Simulation summary

At the r2SCAN meta-GGA level, In2GaAlO6 (space group P-6m2) shows a volume of 11 Å³/atom.

According to PBE+U, Y2Mn2O7 (space group Fd-3m) (-2.25% uniaxial strain along [001]) has a largest spin moment on one atom of 3.086 μB.

According to GFN1-xTB (tight binding), paraguanajuatite (bismuth(III) selenide) has a volume of 26 Å³/atom. Experimentally, it has a volume of 28.38 Å³/atom (diffraction).

According to PET-OMat-S (machine-learned potential), SrAuAs (space group P63/mmc) has a lowest optical phonon at the zone centre (negative if imaginary) of 48.02 cm⁻¹.